Simulation summary

compound; space group; system; functional; result; experimental value
ZnAu₂SiO₄; No. 82; -; SevenNet-l3i5 (machine-learned potential); formation energy per atom -1.12 eV/atom; -
AlGaInN₃; No. 156; -; PET-OMat-S (machine-learned potential); "lowest zone-center optical phonon frequency (negative if imaginary) 95.87 cm-1; isotropic average of the lattice thermal conductivity tensor at 300 K 60.74 W/m·K; lattice contribution to the thermal conductivity normal to the c axis at 300 K 67.77 W/m·K; phonon thermal conductivity along the c-axis at 300 K 46.67 W/m·K; directionally averaged lattice thermal conductivity at 300 K without isotope scattering 62.29 W/m·K"; -
InRu₃Y₄; No. 123; -; rMS-RPBEl; DOS within ~0.2 eV of E_F 0.572 states/eV per atom; -
Sr₂H₃Br; No. 164; -; r²SCAN; "average electronic part of the relative permittivity 3.887; long-wavelength index of refraction (isotropic average) 1.972; refractive index difference n_e − n_o -0.073"; -
Zr₂HfO; No. 65; -; PBEsol; bulk resistivity at room temperature 23.0 μΩ-cm; -
SiGe3N4O2; P1; -; MS1; volume per atom 13.3 Å^3/atom; -
rutile-type silicon(IV) oxide; -; -; PBEsol; computed direct gap E_g,dir 5.372 eV; optical gap = 8.75 eV (single crystal, 290 K, optical absorption threshold)
In₂TaTi₃; No. 123; P = 10 GPa; LAK; DOS within ~0.2 eV of E_F 0.556 states/eV per atom; -
Ga₂Si₂O₇; No. 12; -; TM; harmonic average of the effective mass of holes over crystal directions 1.514 mₑ; -
VCd₂O₄; No. 12; -; optB86b-vdW+U; largest on-site spin moment 1.035 μB; -
Al₂Rh₃La; No. 191; -; HSE12s+SOC; volume per atom 17.1 Å^3/atom; -
GaCd₂NaO₄; No. 121; -; MACE-MPA-0 (machine-learned potential); "Voigt–Reuss–Hill shear modulus 24.02 GPa; Young's modulus (Voigt–Reuss–Hill average) 65.31 GPa; C11 118.1 GPa; C12 65.22 GPa; C13 72.09 GPa; C33 74.30 GPa"; -